Within SCAN+rVV10, nickel(II) oxide (NiO) (space group Cmcm) is found to have a maximum site-projected spin moment of 1.599 μB. Measurements on NiO (phase not stated) find an ordered moment of 1.9 μB (for Ni, antiferromagnetic ordered phase).
the indium aluminum sulfide InAl3S4 (space group P6_3mc) was studied in LDA (remark: doubtful: it includes the strain energy of another functional's geometry), where its formation energy from the elements equals -0.85 eV atom⁻¹.
Within PBEsol, the calcium gallium arsenide Ca3Ga2As4 (space group C2/c) (lattice fixed to that of Ca3Ga2P4) (remark: doubtful) is found to have a static dielectric constant κ of 19.7.
CsInRuH6 (space group P312) was studied in r2SCAN, where its K_0 equals 40 GPa.
AgAlSiS4 (space group I-4) ((001) plane strained biaxially by -0.5%) was studied in r2SCAN+D4, where its static dielectric constant κ equals 7.3.
Within PBEsol, the scandium indium sulfide ScInS2 (space group R-3m) is found to have a K_0 of 55 GPa.
4H-tin disulfide ((0001) plane strained biaxially by +4.5%) was studied in PBEsol on HSE06 bands + SOC, where its mean mobility of electrons over crystal directions at room temperature equals 63.75 cm² V⁻¹ s⁻¹, its mean μ_e in the strained plane at room temperature equals 68.99 cm² V⁻¹ s⁻¹, its mobility of electrons along the normal to the strained plane at room temperature equals 53.26 cm² V⁻¹ s⁻¹, its μ_p at room temperature (isotropic average) equals 26.37 cm² V⁻¹ s⁻¹, its mean mobility of holes parallel to the strained plane at room temperature equals 8.309 cm² V⁻¹ s⁻¹ and its out-of-plane hole mobility at room temperature (normal to the strain plane) equals 62.51 cm² V⁻¹ s⁻¹. Measurements on SnS2 (P-3m1) find an electron mobility of 18 cm²/(V s) (Hall mobility, n-type).
aluminum niobate (AlNbO4) (space group Cmmm) was studied in r2SCAN, where its volumetric mass density equals 4.932 g/cm3, its mean distance to the closest neighbouring atom equals 1.939 angstrom, its a equals 6.380 angstrom, its lattice parameter b equals 6.499 angstrom, its lattice constant c equals 2.986 angstrom and its mean Al-site bond distance (CN = 6) equals 1.933 angstrom.
Ga3AlPAs3 (space group Amm2) (+1.5% (001) biaxial strain, out-of-plane dimension fixed) was studied in MS-B86bl, where its strain energy equals 5.132 meV per atom and its average in-plane normal stress (+ tensile, − compressive) equals 2.287 GPa.
Within r2SCAN, ZnSc4As4S (space group R3m) is found to have a volumetric mass density of 3.593 g/cm3, a mean distance to the closest neighbouring atom of 2.539 angstrom, an a of 4.202 angstrom, a lattice constant c of 52.30 angstrom and a mean Sc-site bond distance (CN = 4) of 2.609 angstrom.
Within PBEsol, HgCdC4N4S4 (space group I-4) (+3% uniaxial strain along [100], other dimensions held) is found to have a minimum optical phonon frequency ω_min at the Γ point (imaginary modes negative) of 30.48 1/cm, an average ε_∞ of 3.358 and a zero-frequency electronic refractive index (directional average) of 1.833. Experiment gives unstrained HgCdC4N4S4 (I-4) a refractive index of 1.9543 (single crystal, at 706.5 nm, in the basal plane, 293 K).
CoTiNi2N (space group P4/mmm) was studied in vdW-DF-cx, where its DOS near E_F (about ±0.4 eV) equals 1.381 states/eV per atom and its maximum site-projected spin moment equals 0.001 μB.
Within PBEsol, rock-salt zirconium nitride (space group Fm-3m) (uniaxial strain ε = +1.2% along [001]) is found to have a V/N of 11.9 A^3/atom. In experiments on unstrained ZrN (Fm-3m), the volume is 11.99 Å³/atom (diffraction).
Hf2Al intermetallic (space group P6_3/mmc) was studied in HSE06, where its formation energy from the elements equals -0.29 eV atom⁻¹.
Within PET-OMAD-S+D3(BJ) (machine-learned potential), HgZn3S2Te2 (space group R3m) is found to have a formation energy from the elements of -0.41 eV atom⁻¹.
Within r2SCAN, CsRbNa2Ti2O6 (space group Amm2) (remark: doubtful) is found to have a harmonic average of the effective mass of holes over crystal directions of 2.011 mₑ.
Within rVV10, Ge2NiF6 (space group P-3) (remark: doubtful: the cell may not be fully relaxed) is found to have a minimum optical phonon frequency ω_min at the Γ point (imaginary modes negative) of -39.69 1/cm.
Within PET-OMAD-S (machine-learned potential), Nb2Ru intermetallic (space group P-3m1) is found to have a formation energy from the elements of -0.21 eV atom⁻¹.
Within r2SCAN, the potassium rhodium selenide KRhSe2 (space group R-3m) is found to have a formation energy from the elements of -0.87 eV atom⁻¹.
V4AgAlC2 (space group P-6m2) was studied in HISS, where its DOS near E_F (about ±0.2 eV) equals 0.438 states/eV per atom.
Within PBEsol, the calcium platinum selenide CaPtSe6 (space group P-1) is found to have a minimum optical phonon frequency ω_min at the Γ point (imaginary modes negative) of 19.26 1/cm.
Within LDA, the barium gold silicide BaAuSi (space group P-6m2) is found to have a formation energy from the elements of -0.64 eV atom⁻¹.
potassium aluminate (KAlO2) (space group C2) was studied in WC, where its calculated lowest direct band-gap energy E_dir equals 3.621 eV.
germanium nitride (Ge3N4) (space group P31c) was studied in PBEsol, where its minimum optical phonon frequency ω_min at the Γ point (imaginary modes negative) equals 111.4 1/cm, its average ε_∞ equals 5.191, its zero-frequency electronic refractive index (directional average) equals 2.278 and its n_e − n_o equals -0.011. Experiment gives Ge3N4 (Fd-3m) a refractive index of 2.4 (Brillouin scattering combined with laser ultrasonics).